Simulation summary

As measured, Ba2SiO4 (Pnma) has a formation enthalpy of -3.383 eV/atom (298 K). Calculations on Ba2SiO4 (space group Fddd) with SCAN+rVV10 yield a ΔEf of -3.3 eV/atom.

Calculations on cubic Au1 Co4 Ti1 (space group F-43m) with r2SCAN+rVV10 (remark: doubtful) yield an average DOS within approximately ±0.4 eV of the Fermi level of 0.970 states/eV per atom, an electron spin polarization in an energy window around EF of -52.34 % and a largest single-site spin moment (m_max) of 1.842 Bohr magnetons.

Calculations on rhombohedral C1 Cs1 O3 (space group R-3c) with DFT-HSE06 yield a ΔEf of -1.3 eV/atom.

Calculations on GaAl2As2Sb (space group Imm2) (+2.4% biaxial strain in the (010) plane) with DFT-PBEsol yield an atomic volume of 26 Å^3/atom.

Calculations on BeZn3SeTe3 (space group Amm2) with MACE-MPA-0 (machine-learned potential) yield a bulk modulus B0 of 53 GPa.

With DFT-r2SCAN, we obtain for rhombohedral Cd1 Pb3 Se2 Te2 (space group R3m) (remark: without LO-TO splitting) a highest phonon wavenumber at q = 0 (without LO–TO splitting) of 174 1/cm.

Measurements on unstrained Ti (P63/mmc) find a volume of 17.64 Å³/atom (diffraction). With GFN1-xTB (tight binding), we obtain for hexagonal Ti (space group P6/mmm) (uniaxially strained by -2.4% along [1-100]) an atomic volume of 18 Å^3/atom.

With DFT (LDA), we obtain for CsNaPdH2 (space group I4mm) (-1.5% biaxial strain in the (001) plane) a total energy per atom referenced to zero strain of 1.276 meV per atom and a half-trace of the in-plane stress tensor (compression negative) of -0.690 GPa.

Calculations on triclinic Br3 Cl1 K1 O1 V1 (space group P1) (biaxially strained by -0.75% in the (001) plane) with optPBE-vdW yield a computed bandgap of 0.8 eV.

Calculations on orthorhombic Au2 Cu1 Nb3 Zn6 (space group Cmmm) (uniaxially strained by -3.6% along [010]) with DFT-r2SCAN yield a d_max from Cu to its first coordination shell of 2.755 Å and a mean transverse normal strain of 1.565 %.

Calculations on L12 Pt3Ag (space group Pm-3m) (-1.6% uniaxial strain along [001]) with DFT (LDA) yield a computed bandgap of 0.0 eV.

With optB88-vdW, we obtain for rhombohedral Ga1 Lu2 Te1 (space group R-3m) a computed bandgap of 0.0 eV.

With DFT-r2SCAN, we obtain for tetragonal Al3 Ga1 Mn2 Ti2 (space group I4mm) an average DOS within approximately ±0.4 eV of the Fermi level of 0.657 states/eV per atom, an electron spin polarization in an energy window around EF of -21.49 % and a largest single-site spin moment (m_max) of 3.322 Bohr magnetons.

With DFT-r2SCAN, we obtain for rhombohedral Bi2 Cr1 In1 O6 (space group R3) an atomic volume of 13 Å^3/atom.

With DFT-HSE06, we obtain for hexagonal As1 Ba1 (space group P-62m) (with the lattice vectors of BaSb) a computed bandgap of 0.8 eV.

Calculations on orthorhombic Ir3 Ru1 (space group Fmmm) with DFT-r2SCAN yield an atomic volume of 14 Å^3/atom.